DFT results

## tetragonal PbHf3O8 (I-42m)
DFT (PBEsol) results
static dielectric constant: 103.3

## monoclinic PtZnSrO4 (P2/m)
HSE06 hybrid DFT results
V/N: 13.8 Å3/atom

## tetragonal Au5ZrSb (P4/mmm)
DFT (PBEsol) results
density of states within about 0.2 eV of the Fermi energy: 0.531 states/eV per atom
shear modulus (VRH average): 26.28 GPa
polycrystalline Young's modulus (Hill): 73.52 GPa
elastic tensor component C11: 138.6 GPa
elastic tensor component C12: 110.1 GPa
elastic tensor component C13: 107.1 GPa

## orthorhombic BiSbO3 (Pna2_1), under uniaxial strain of +3% in the [100] direction, other dimensions fixed
r2SCAN meta-GGA results
remark: without LO-TO splitting
highest phonon wavenumber at q = 0 (without LO–TO splitting): 670 cm⁻¹

## trigonal Mg2SrPAs (P3m1)
DFT (PBEsol) results
formation energy per atom: -0.97 eV per atom

## rhombohedral VSnS4 (R3m)
r2SCAN+D3(BJ) results
magnetic moment per atom: 0.17 μB per atom

## rhombohedral ZrZnF6 (R-3), uniaxially strained by +1.6% along [0001]
r2SCAN meta-GGA results
remark: without LO-TO splitting
highest phonon wavenumber at q = 0 (without LO–TO splitting): 657 cm⁻¹

## ScFe (Pm-3m)
DFT (PBEsol) results
magnetic moment per atom: 0.37 μB per atom

## CsLu2F7 (Cmmm)
optB88-vdW results
remark: doubtful
hole eff. mass (directional harmonic avg.): 3.694 m_e

## zinc-blende ZnTe, uniaxially strained by +1.2% along [001]
HSE06 hybrid DFT results
calculated smallest valence-to-conduction band gap at the same k-point: 2.194 eV
observed: unstrained ZnTe (F-43m): band gap = 2.26 eV (bulk)

## Nb4Co4Ga2BiSb (I-4)
r2SCAN+rVV10 results
formation energy per atom: -0.30 eV per atom

## β-AlCuO2
HSE06 hybrid DFT results
formation energy per atom: -2.04 eV per atom

## orthorhombic RhIrCa2N2 (Pmmm)
r2SCAN+SOC results
calculated band gap: 0.00 eV

## monoclinic ordered SrBr0.75Cl1.25 (Pm)
DFT-LDA results
me*: 0.35 m_e

## tetragonal SnCa3Se4 (P4/mmm), P = 2 GPa
CHGNet 0.3.0 (machine-learned potential) results
V/N: 25.6 Å3/atom

## tetragonal HfGeO4 (I4_1/a)
PET-OMAD-S (machine-learned potential) results
V/N: 10.2 Å3/atom
observed: volume = 10.34 Å³/atom (diffraction)